Simulation summary

At the HSE06 level, ordered Al0.75Ga0.25O [P1, #1] (-2.4% axial strain in the [001] direction) shows a calculated bandgap of 3.5 eV. At the PBEsol level, ordered Ta0.5Nb0.5WP2 [P-6m2, #187] shows a single-crystal elastic constant C33 of 473.7 GPa, a single-crystal elastic constant C44 of 208.4 GPa, a Poisson's ratio (Hill) of 0.245, a longitudinal wave velocity of the polycrystalline aggregate of 6.269 km/s, an aggregate shear-wave velocity VS of 3.642 km/s and an elastic Debye temperature θD of 489.7 K. According to PET-OMat-S (machine-learned potential), Mg3Al2Se6 [R3] has a Voigt–Reuss–Hill shear modulus of 17.55 GPa, a Hill Young's modulus EH of 45.10 GPa, a single-crystal elastic constant C11 of 60.45 GPa, a single-crystal elastic constant C12 of 27.35 GPa, a single-crystal elastic constant C13 of 18.09 GPa and a single-crystal elastic constant C33 of 66.37 GPa. According to r²SCAN, GaAlNAs [P3m1, #156] (under 3 GPa) has a unit cell dimension a of 3.544 angstrom, a c-axis length of 5.909 angstrom, a ρ of 4.796 g/cc, an average nearest-neighbour interatomic distance of 2.043 angstrom, a shortest bond length from Al to its first coordination sphere of 1.867 angstrom and a maximum distance from Al to its first-shell neighbors of 1.867 angstrom. At the r²SCAN level, Ca2Os2Ge2C [C2/m, #12] shows a DOS within ~0.2 eV of EF of 0.323 states/eV per atom. At the TM level, L10 ZnPt shows a DOS within ~0.4 eV of EF of 0.216 states/eV per atom. According to PBEsol+D3, CuSiAsTe [R3m] (remark: doubtful: it includes the strain energy of another functional's geometry) has an E_f of 0.0 eV per atom. According to r²SCAN, ScZrRu2 [P4/mmm, #123] has an electron-phonon resistivity at 300 K of 4 μΩ·cm. According to rVV10, orthorhombic diantimony triselenide (under biaxial strain of -1% in the (100) plane) (remark: without LO-TO splitting) has an ω_max(Γ) of 206 cm^-1. In the lab, Sb2Se3 (Pnma) shows a highest zone-centre phonon of 213 cm⁻¹ (at 300 K, by Raman spectroscopy, on a single crystal). According to PBEsol+DMFT, L12 TiPt3 [Pm-3m] has a largest paramagnetic-state d-shell local moment at long times of 0.102 μB, a largest instantaneous d-shell magnetic moment of 1.554 μB and a quasiparticle mass enhancement 1/Z of 1.087. At the PET-OMat-S (machine-learned potential) level, HfGa2Al [I4/mmm, #139] shows an E_f of -0.3 eV per atom. According to rVV10, Sr2CdI6 [P-31m, #162] (under 1.5 GPa) has a calculated bandgap of 1.8 eV. According to SevenNet-l3i5 (machine-learned potential), ScPt2Pb [Fm-3m, #225] has a mean atomic volume of 19 Å3/atom. At the SOGGA level, CaGa2Bi2O7 [R32, #155] shows an effective mass of electrons of 0.90 m₀. At the PBEsol level, Cd2Pb3S2Te3 [R3m] (remark: without LO-TO splitting) shows an ω_max(Γ) of 258 cm^-1. According to r²SCAN, YAlCO [P63mc] has a min. optical phonon freq. at Γ (imag. as negative) of 105.7 cm^-1, an average κL at 300 K of 20.95 W/(m K), a phonon thermal conductivity perpendicular to the c-axis at 300 K of 20.96 W/(m K) and a directionally averaged lattice thermal conductivity at 300 K without isotope scattering of 20.96 W/(m K). At the SCAN+rVV10 level, C15 TaV2 [Fd-3m] (+1.6% biaxial strain in the (111) plane) shows a DOS within ~0.2 eV of EF of 1.388 states/eV per atom, an E_strain of 2.405 meV per atom and a ⟨σ∥⟩ (tension positive) of 2.792 GPa. According to optB88-vdW, Mn2CrSn [F-43m, #216] (remark: doubtful) has a DOS within ~0.2 eV of EF of 1.464 states/eV per atom, a mean Fermi speed of 1.550 10⁵ m/s, a spin polarization near the Fermi level of -37.29 % and a maximum atom-resolved spin moment of 2.703 μB. At the SevenNet-0 (machine-learned potential) level, Ba3Y [P-6m2, #187] (remark: without LO-TO splitting) shows an ω_max(Γ) of 83 cm^-1. According to PET-OMAD-S (machine-learned potential), HfSeH2 [Pmn21, #31] (+2% axial strain in the [100] direction) has a mean atomic volume of 12 Å3/atom. At the HSE06 level, TiNiGa [I4mm, #107] shows an elastic Debye temperature θD of 421.5 K. According to PBEsol, RbCsCaH4 [I4mm] has an elastic Debye temperature θD of 242.1 K. At the PBEsol on HSE06 bands + SOC level, ordered Ga0.25Al0.75N [P-43m, #215] shows a directionally averaged electron mobility at 300 K of 473.7 cm²/(V s) and a μp at 300 K (isotropic average) of 30.99 cm²/(V s). Experimentally, Ga0.25Al0.75N (alloy, P63mc) has an electron mobility of 23.3 cm²/(V s) (film, 8.1e+18 carriers per cm³, n-type, Si-doped). According to DD-RSH-CAM, aluminium orthovanadate (AlVO4) [P2/c, #13] has a calculated bandgap of 3.7 eV.